Calculated properties

Task: estimate the r²SCAN+rVV10 result for MgAg4Bi2 [C2/m] (no spin).
Answer: E_f -0.03 eV/atom

Task: estimate the DFT-r2SCAN result for GdZrO4 [P-1].
Answer: E_f -3.36 eV/atom

Q: What does DFT-r2SCAN give for the silver gallium aluminum oxide Ag2GaAlO4 [No. 7]?
A: The E_f is -1.71 eV/atom.

Q: What does DFT-r2SCAN give for the cerium yttrium hydride CeY2H6 [No. 139]?
A: The E_f is -0.75 eV/atom.

Task: estimate the DFT-r2SCAN result for the zirconium oxide Zr3O2 [No. 178].
Answer: E_f -2.31 eV/atom

Task: estimate the r²SCAN+rVV10 result for Cr2SiBi [P4/nmm].
Answer: E_f -0.03 eV/atom

Q: What does r²SCAN+rVV10 give for ZrC2N4 [Pca21]?
A: The E_f is -0.63 eV/atom.

When TiMn2 (P63/mmc) is measured, the formation enthalpy is -87 kJ/mol (give or take 0.023, at 298 K, by drop calorimetry).
Task: estimate the DFT-r2SCAN result for intermetallic TiMn2 [No. 166].
Answer: E_f -0.10 eV/atom

Task: estimate the r²SCAN+rVV10 result for the bismuth rhodium ruthenium oxide BiRhRuO6 [No. 14].
Answer: E_f -1.12 eV/atom

Task: estimate the DFT-r2SCAN result for LuMoO3 [Pnma].
Answer: E_f -2.76 eV/atom

Task: estimate the DFT-r2SCAN result for the titanium copper silicide TiCu3Si3 [No. 191].
Answer: E_f -0.09 eV/atom

Task: estimate the r²SCAN+rVV10 result for the bismuth molybdenum oxide BiMoO3 [No. 227].
Answer: E_f -1.63 eV/atom

Task: estimate the r²SCAN+U result for the calcium titanium oxide Ca4TiO5 [No. 12].
Answer: E_f -3.12 eV/atom

Q: What does DFT-r2SCAN give for the rhenium iron boride Re3Fe2B [No. 194]?
A: The E_f is 0.11 eV/atom.

Task: estimate the DFT-r2SCAN result for Sr2GeO3 [No. 61].
Answer: E_f -2.51 eV/atom

Q: What does r²SCAN+rVV10 give for the zirconium titanium tungsten oxide ZrTiWO7 [No. 14]?
A: The E_f is -3.05 eV/atom.

Q: What does r²SCAN+rVV10 give for the tin selenide Sn3Se7 [No. 1]?
A: The E_f is -0.39 eV/atom.

Q: What does DFT-HSE06 give for BaMgFe4O8 [P-31m]?
A: The E_f is -2.10 eV/atom.

Task: estimate the r²SCAN+rVV10 result for CuAl2SiTe6 [R-3m].
Answer: E_f -0.17 eV/atom

Q: What does DFT-r2SCAN give for the indium aluminum nitride In3Al2N5 [No. 33]?
A: The E_f is -0.70 eV/atom.

Task: estimate the DFT-r2SCAN result for the iron indium silicide FeIn4Si5 [No. 12].
Answer: E_f -0.02 eV/atom

Task: estimate the r²SCAN+rVV10 result for the calcium tin sulfide Ca2SnS4 [No. 2].
Answer: E_f -1.36 eV/atom

Task: estimate the DFT-r2SCAN result for GaAl2BN4 [Pc].
Answer: E_f -1.17 eV/atom

Task: estimate the r²SCAN+rVV10 result for Fe2AlSb [P-3m1].
Answer: E_f -0.14 eV/atom

Q: What does DFT-HSE06 give for the tungsten oxide W5O12 [No. 198]?
A: The E_f is -1.89 eV/atom.

Q: What does DFT-r2SCAN give for BaVO3 [Pm-3m]?
A: The E_f is -2.96 eV/atom.

Task: estimate the DFT-r2SCAN result for intermetallic BaNi [No. 194].
Answer: E_f 0.02 eV/atom

Q: What does r²SCAN+U give for the copper osmium oxide Cu3Os4O12 [No. 204]?
A: The E_f is -1.05 eV/atom.

Task: estimate the r²SCAN+rVV10 result for the hafnium ruthenium telluride HfRu2Te6 [No. 14].
Answer: E_f -0.53 eV/atom

Q: What does r²SCAN+U give for the iron uranium oxide Fe2UO6 [No. 162]?
A: The E_f is -2.40 eV/atom.

Q: What does r²SCAN+U give for CaFe6O10 [P-1]?
A: The E_f is -1.88 eV/atom.

Task: estimate the DFT-r2SCAN result for the strontium oxide Sr3O2 [No. 139].
Answer: E_f -2.22 eV/atom